Formula, Space group, System, Functional, Remark, Result, observed
rhombohedral InTe, R3m, -, DFT (LDA), -, shear modulus (VRH average) 16.27 GPa; VRH Young's modulus 41.60 GPa; C11 61.39 GPa; C12 21.59 GPa; C13 18.69 GPa, -
monoclinic Ge3Si3N8, Pm, -, DFT (LDA), -, calculated minimum direct band gap 3.327 eV, -
Cu4InBi, P-6m2, at 4 GPa, DFT (r2SCAN), -, density of states within about 0.2 eV of the Fermi energy 0.296 states/eV per atom, -
GeBi2S2Te2, I-4m2, at 8 GPa, PET-MAD-S 1.6 (machine-learned potential), -, volume per atom 25 A^3/atom, -
tetragonal Sr3HfMn2O9, P4mm, -1.5% biaxial strain in the (001) plane, DFT-PBEsol, -, calculated E_gap 0.0 eV, -
monoclinic InGaSe3, Cm, -, DFT (LDA), -, electron band mass 0.18 m₀, -
tetragonal ZnGeSn2P4, I-4, -, DFT-PBE, -, calculated E_gap 0.0 eV, -
tetragonal BaTiO3, P4mm, -, SevenNet-0 (machine-learned potential), -, volume per atom 14 A^3/atom, "volume = 12.81 Å³/atom (298 K, diffraction)"
monoclinic Ag3AuIn4N4I4, C2, "+2.4% uniaxial strain along [010], other dimensions held", DFT-PBE, -, calculated E_gap 0.0 eV, -
B2 RhAl, Pm-3m, at 10 GPa, DFT-PBE, -, density of states within about 0.2 eV of the Fermi energy 0.253 states/eV per atom; mean magnitude of the group velocity on the Fermi surface 5.905 10⁵ m/s, -
cubic V6Mn16Rh7, Fm-3m, -, DFT-PBE, -, unit-cell parameter a 11.99 Å, -
tetragonal Cs2TaNbO6, P4/mmm, -, DFT (r2SCAN), -, lowest Γ-point phonon frequency excluding acoustic modes (imaginary reported as negative) -377.4 cm^-1, -
rhombohedral Hg3Zn2SeTe4, R3m, -, DFT-PBEsol, -, volume per atom 31 A^3/atom, -
monoclinic Na3BS3, C2/c, +1.5% shear strain between [001] and [010], HSE06@PBE, -, calculated minimum direct band gap 3.793 eV, -
GeSi3O8, P312, P312 order with 38% unlike pairs, DFT-PBEsol, -, volume per atom 16 A^3/atom, -
Li4AgBr5, I4/mmm, at 2 GPa, optB88-vdW, -, electron band mass 0.38 m₀, -
Cd6SiGeO2, Imm2, -, DFT (LDA), -, density of states within about 0.2 eV of the Fermi energy 0.211 states/eV per atom, -
AuAgHg2, Pmm2, -1.5% biaxial strain in the (001) plane, PET-OMAD-S (machine-learned potential), -, strain energy 1.733 meV per atom; mean biaxial stress (tension positive) -0.910 GPa, -
rhombohedral Pb2ZrSnO6, R3m, -, revPBE, -, heat of formation -1.8 eV/atom, -
trigonal ZrTiS2Se2, P3m1, -, PBE+D3(BJ), -, unit-cell parameter a 3.559 Å; c lattice constant 11.54 Å; density 4.736 g/cm3; average nearest-neighbor distance 2.527 Å; minimum distance from Zr to its nearest neighbors 2.526 Å; longest center-to-vertex distance in the Zr coordination polyhedron 2.666 Å, -
tetragonal Cu2HgHfS4, I-42m, -, DFT-PBE, -, volume per atom 22 A^3/atom, -
CaC2-type SrC2, -, -, LAK, -, calculated minimum direct band gap 2.907 eV, -
BiPO4, Cmcm, -, DFT-PBEsol, -, heat of formation -2.0 eV/atom, "BiPO4 (monoclinic, P21/c): formation enthalpy = -1173 kJ/mol"
monoclinic Sc2AlN3, Cm, -, revPBE, -, calculated E_gap 1.4 eV, -
cubic NaCaBr3, Pm-3m, -, PET-MAD-S 1.6 (machine-learned potential), -, volume per atom 36 A^3/atom, -
orthorhombic Hf2MoRu3Si3, Amm2, -, DFT-PBEsol, -, density of states within about 0.2 eV of the Fermi energy 0.581 states/eV per atom, -
cubic BaSnO3, Pm-3m, -1.5% uniaxial strain along [110], DFT-PBEsol, -, lowest Γ-point phonon frequency excluding acoustic modes (imaginary reported as negative) 122.6 cm^-1, -
cubic NbP, F-43m, -, DFT-PBE, -, volume per atom 22 A^3/atom, -
tetragonal Cs2Sn2Cl3Br3, P-4m2, +3.6% uniaxial strain along [100], DFT-PBE, -, strain energy 5.645 meV per atom; uniaxial tensile stress (negative in compression) 1.266 GPa, -
zinc-blende GaP, F-43m, -, GW (G0W0@LDA), -, calculated minimum direct band gap 2.311 eV, smallest direct gap = 2.77 eV (E0 transition)
orthorhombic KScTi2O6, Pmm2, at 10 GPa, DFT-PBE, -, calculated E_gap 3.0 eV, -
HfSSe, -, sheet, DFT (LDA), doubtful, conduction band minimum below the vacuum level 5.2 eV, -